First-principles data

Q: What does r²SCAN give for NiAl (P213)?
A: The density of states N(E) averaged over approximately E_F ± 0.2 eV is 0.273 states/eV per atom.

Q: What does PBEsol give for Al8Pd4Th (I4/mmm, #139)?
A: The bulk modulus is 135 GPa.

Task: estimate the PBE result for Al7Ni (P-6m2, #187) (+2.25% biaxial strain parallel to (0001), zero out-of-plane strain).
Answer: density of states N(E) averaged over approximately E_F ± 0.2 eV 0.393 states/eV per atom

Task: estimate the EAM (force field) result for TiCu (R-3m) (remark: doubtful: it relaxed to a cell whose proportions differ from the given one's by over 8%).
Answer: bulk modulus 90 GPa

Task: estimate the PBEsol result for Au2P3 (C2/m, #12).
Answer: volume per atom 18.8 Å³ per atom
Experiment gives Au2P3 (C2/m) a volume of 18.77 Å³/atom (diffraction).

Task: estimate the r²SCAN0 result for V2InYO8 (I-4, #82).
Answer: calculated energy gap 4.58 eV

Task: estimate the WC result for NbW2TiC4 (Pmm2, #25).
Answer: density of states N(E) averaged over approximately E_F ± 0.2 eV 0.684 states/eV per atom

Q: What does PET-OMat-S (machine-learned potential) give for In2Bi (P6/mmm)?
A: The ΔE_f is 0.05 eV/atom.

Q: What does PBEsol give for an isolated sheet of PtHfSSe3 (remark: doubtful)?
A: The CBM depth below vacuum is 4.80 eV.

Task: estimate the PBE result for V3TaO8 (Cmmm, #65).
Answer: magnetic moment 0.33 Bohr magnetons per atom

Task: estimate the PBE+D3(BJ) result for Mg2ZnCl6 (C2/m) (+2% biaxial strain in the (100) plane).
Answer: volume per atom 22.4 Å³ per atom

Q: What does r²SCAN give for an isolated sheet of MoSeTe?
A: The mean in-plane stiffness (2D Young's modulus) is 92.29 N/m.

Q: What does WC give for molybdenum (Im-3m, #229)?
A: The elastic constant C44 is 105.1 GPa, the ν_VRH is 0.305, the v_L (polycrystal) is 6.558 km/s, the transverse elastic wave velocity in the polycrystal is 3.471 km/s and the elastic Debye temperature θ_D is 463.7 K.
In the lab, Mo (Im-3m) shows a C44 of 110 GPa (bcc), a Poisson's ratio of 0.3 (bcc, 298 K), a longitudinal speed of sound of 6.286 km/s (sample density 10.09 g/cm3), a transverse speed of sound of 3350 m/s (298 K) and a Debye temperature of 380 K (bcc, 298 K).

Q: What does PET-OMat-S (machine-learned potential) give for ordered Sn0.125Si0.375Ge0.5 (Pmm2, #25) (remark: without LO-TO splitting)?
A: The ω_max(Γ) is 390 1/cm.

Task: estimate the PBEsol result for Ni2LaCaC6 (Fm-3m, #225) (in the unit cell of CaLaNi2O6).
Answer: calculated energy gap 0.00 eV

Q: What does RPBE give for Cu3AgCo2 (Pm, #6) (in the unit cell of Pt2AgCu3)?
A: The density of states N(E) averaged over approximately E_F ± 0.2 eV is 0.922 states/eV per atom, the electron spin polarization in an energy window around E_F is -63.82 % and the largest atomic spin magnetic moment is 1.829 μ_B.